Simulation summary

chromium sulfide CrS (space group No. 63) | r2SCAN+rVV10 (remark: the magnetic order is undecided) | net magnetization 0.00 μB/atom
cesium indium bromide CsInBr₂ (space group No. 25) | r2SCAN+rVV10 | V/N 35.5 Å^3/atom
TiK₃Cl₂F₄ (space group No. 53) | r2SCAN+U | maximum local magnetic moment 0.68 μ_B | magnetization 0.00 T | min(E_non-FM) − E_FM -10.8 meV per magnetic atom
FeHPO₃ (space group No. 4) | r2SCAN+U | maximum local magnetic moment 3.32 μ_B | magnetization 0.00 T | min(E_non-FM) − E_FM -6 meV per magnetic atom
Li₂Si₂O₅ (space group No. 81) | r²SCAN | shear modulus 35 GPa | elastic modulus (E) 88 GPa; vs lab value: Li2Si2O5 (amorphous): shear modulus = 30 GPa, Young's modulus = 81.1 GPa
ScPb₂SbO₆ (space group No. 146) | r²SCAN | r2SCAN electronic dielectric constant 5.47
rubidium lead arsenide Rb₂PbAs₂ (space group No. 72) | HSE | V/N 38.8 Å^3/atom
lithium niobium oxide LiNbO₂ (space group No. 166) | r²SCAN | formation energy -2.58 eV/atom
barium uranium sulfide BaUS₃ (space group No. 62) | r²SCAN | crystal density 5.49 g/cm^3 | E_compound − E_competing phases -14 meV atom⁻¹ | atomization energy per atom 5.41 eV/atom; vs lab value: density = 5.6 g/cm³ (GdFeO3 type, X-ray density, X-ray powder diffraction)
CuLaBaTlO₅ (space group No. 5) | r²SCAN | V/N 15.0 Å^3/atom
Sc₃Co₄Al intermetallic (space group No. 166) | r²SCAN | calculated band gap 0.00 eV
Ba₄O₃F₂ (space group No. 12) | r²SCAN | net magnetization 0.00 μB/atom
Mn5O8 (space group C2/m) | r²SCAN | V/N 10.3 Å^3/atom; vs lab value: volume = 10.42 Å³/atom (diffraction)
NaTlF4 (space group I41/amd) | optB86b-vdW | V/N 13.2 Å^3/atom
NdMg₃ intermetallic (space group No. 194) | GGA-PBE | V/N 26.3 Å^3/atom; vs lab value: NdMg3 (Fm-3m): volume = 25.23 Å³/atom (diffraction)
tungsten chromium boride WCrB₄ (space group No. 191) | r²SCAN | crystal density 9.25 g/cm^3 | atomization energy per atom 6.30 eV/atom | total density of states (TDOS) at E_F 0.24 per eV per atom
thallium silver copper fluoride TlAgCu₂F₆ (space group No. 125) | r²SCAN | V/N 13.3 Å^3/atom
lithium niobium oxide LiNbO₃ (space group No. 148) | HSE | net magnetization 0.00 μB/atom
CoBaSi₂O₆ (space group No. 43) | r2SCAN+U | calculated band gap 3.60 eV
HoScO2Br2 (space group Pmmn) | r2SCAN+rVV10 | formation energy -3.19 eV/atom
PrAlO3 (space group R-3c) | r²SCAN | formation energy -3.58 eV/atom
Lu2NbO5F (space group P2/c) | HSE | net magnetization 0.00 μB/atom
InCuP₂Se₆ (space group No. 159) | r2SCAN+rVV10 | formation energy -0.30 eV/atom
radium strontium iodide RaSr₂I₆ (space group No. 162) | r2SCAN+rVV10 | crystal density 4.41 g/cm^3 | E_compound − E_competing phases 64 meV atom⁻¹ | atomization energy per atom 3.51 eV/atom